DFT results

LuNiSn in P-62m by GGA-PBE → calculated band-gap energy 0.00 eV
CsRb4Cl5 in Pmmn by r2SCAN+rVV10 → calculated band-gap energy 4.62 eV
BaTiO2F in P4/mmm by GGA-PBE → calculated band-gap energy 0.00 eV
Li5NCl2 in R-3m by DD-r2SCANH → calculated band-gap energy 4.38 eV
Ca2C3 in Cmce by r²SCAN → calculated band-gap energy 1.28 eV
KIrS2 in R-3m by DD-r2SCANH with spin-orbit coupling → calculated band-gap energy 2.38 eV
KVO3 in Pbcm by GW (G0W0@HSE06) → calculated band-gap energy 5.89 eV; vs lab value: band gap = 3.1 eV (powder, 295 K, diffuse reflectance)
CaIr4ZnB4 in F222 by r²SCAN → calculated band-gap energy 0.00 eV
ZnSe by GW (G0W0@r2SCAN) → calculated band-gap energy 2.83 eV; vs lab value: band gap = 2.58 eV (298 K, direct)
demicheleite-(Cl) (BiSCl) in Pnma by DD-r2SCANH with spin-orbit coupling → calculated band-gap energy 2.25 eV; vs lab value: band gap = 1.89 eV (SbSI type)
Na2Sn3 in P4132 by r²SCAN → calculated band-gap energy 0.00 eV
KSbSe3 in P-1 by HSE06 → calculated band-gap energy 1.56 eV
Tl2TiOBr4 in P4mm by HSE06 → calculated band-gap energy 2.67 eV
MgBe3SiC3 in P21/m by DD-RSH-CAM → calculated band-gap energy 2.63 eV
KCu3Te2 in C2/m by an optimally tuned hybrid with spin-orbit coupling → calculated band-gap energy 1.22 eV
Bi2MoO5Br2 in Amm2 by HSE06 → calculated band-gap energy 2.58 eV
Rb2AgCrCl6 in P-3m1 by r2SCAN+U → calculated band-gap energy 2.03 eV
Ca2VO4 in Cmce by r2SCAN+U → calculated band-gap energy 0.14 eV
NaLuPd2F8 in I422 by HSE06 → calculated band-gap energy 3.30 eV
Mn5RhPd2 in R-3m by r²SCAN → calculated band-gap energy 0.00 eV
Sr2CuAlO4 in P4/mmm by HSE06 → calculated band-gap energy 3.02 eV
HfSn2O6 in P-31m by r2SCANh → calculated band-gap energy 4.71 eV
Rb2LiNiO4 in I-4 by r²SCAN → calculated band-gap energy 0.53 eV
TiCo4P in R3m by GGA-PBE → calculated band-gap energy 0.00 eV